First-principles data

- orthorhombic CsHO (Cmc2_1): MACE-MPA-0 (machine-learned potential) (remark: without LO-TO splitting) top zone-centre optical mode 3572 cm⁻¹
- monoclinic Rb2CP2 (C2/m): DFT (r2SCAN) (remark: without LO-TO splitting) top zone-centre optical mode 1300 cm⁻¹
- orthorhombic BN (Fmm2), [001]–[010] shear strain: +1.8%: r2SCAN+rVV10 (remark: without LO-TO splitting) top zone-centre optical mode 1373 cm⁻¹ [experiment: unstrained BN (hexagonal, AA' stacking, P63/mmc): highest zone-centre phonon 1366 cm⁻¹ (Raman spectroscopy)]
- Ge13C (I-4m2), -2% biaxial strain in the (001) plane: DFT (PBEsol) (remark: without LO-TO splitting) top zone-centre optical mode 472 cm⁻¹
- cubic LaNiBi (F-43m): PET-OMat-S (machine-learned potential) (remark: without LO-TO splitting) top zone-centre optical mode 132 cm⁻¹
- ZrSi2-type HfSi2: hybrid DFT (HSE06) (remark: without LO-TO splitting) top zone-centre optical mode 451 cm⁻¹
- tetragonal Ag2ZnCl4 (I-42m): HISS+SOC (remark: without LO-TO splitting) top zone-centre optical mode 286 cm⁻¹
- Mg2C3 (Pnnm), -2.4% biaxial strain in the (001) plane: DFT (PBEsol) (remark: without LO-TO splitting) top zone-centre optical mode 1772 cm⁻¹
- GaAsO4 (F-43m): DFT (r2SCAN) (remark: without LO-TO splitting) top zone-centre optical mode 1089 cm⁻¹
- rhombohedral CdGa4Bi4Te (R3m): DFT (r2SCAN) (remark: without LO-TO splitting) top zone-centre optical mode 194 cm⁻¹
- tetragonal Cs2SrMgBi2 (P-4m2): hybrid DFT (HSE06) (remark: without LO-TO splitting) top zone-centre optical mode 178 cm⁻¹
- orthorhombic Mg5S3SeTe (Imm2), at 1 GPa: DFT (r2SCAN) (remark: without LO-TO splitting) top zone-centre optical mode 388 cm⁻¹
- tetragonal LaHg3Al (I4mm), biaxially strained by -0.5% in the (001) plane: hybrid DFT (HSE06) (remark: without LO-TO splitting) top zone-centre optical mode 300 cm⁻¹
- trigonal NiAl5 (P-3m1): DFT (r2SCAN) (remark: without LO-TO splitting) top zone-centre optical mode 348 cm⁻¹
- LaNi2PC (Cmcm): PET-MAD-S 1.6 (machine-learned potential) (remark: without LO-TO splitting) top zone-centre optical mode 772 cm⁻¹
- NaNO2 (Imm2): PET-OMat-S (machine-learned potential) (remark: without LO-TO splitting) top zone-centre optical mode 1307 cm⁻¹ [experiment: highest zone-centre phonon 1327 cm⁻¹ (powder, Raman)]
- orthorhombic In4NAs3 (Amm2), biaxially strained by -1.5% in the (001) plane: DFT (PBEsol) (remark: without LO-TO splitting) top zone-centre optical mode 436 cm⁻¹
- IrBiS (P213): DFT (r2SCAN) (remark: without LO-TO splitting) top zone-centre optical mode 329 cm⁻¹ [experiment: highest zone-centre phonon 328.8 cm⁻¹ (single crystal, 295 K, Raman)]
- monoclinic TaNS (C2/m): DFT (r2SCAN) (remark: without LO-TO splitting) top zone-centre optical mode 869 cm⁻¹
- rhombohedral BeMg3TeS3 (R3m): DFT (r2SCAN) (remark: without LO-TO splitting) top zone-centre optical mode 473 cm⁻¹
- CsCl-type FeSi, (111) in-plane biaxial strain of +2%, no out-of-plane cell relaxation: DFT (PBEsol) (remark: without LO-TO splitting) top zone-centre optical mode 325 cm⁻¹ [experiment: unstrained FeSi (cubic B20, P213): highest zone-centre phonon 454 cm⁻¹ (single crystal, 4 K, far-infrared reflectivity)]
- trigonal SrHfV2O8 (P-3m1): DFT (r2SCAN) (remark: without LO-TO splitting) top zone-centre optical mode 988 cm⁻¹
- wurtzite InSb (P63mc), +0.75% uniaxial strain along [0001]: DFT (LDA) (remark: without LO-TO splitting) top zone-centre optical mode 182 cm⁻¹ [experiment: unstrained InSb (zincblende, F-43m): highest zone-centre phonon 179.6 cm⁻¹ (300 K, polarized micro-Raman)]
- tetragonal BaLa2Ag3 (P4/mmm): hybrid DFT (HSE06) (remark: without LO-TO splitting) top zone-centre optical mode 100 cm⁻¹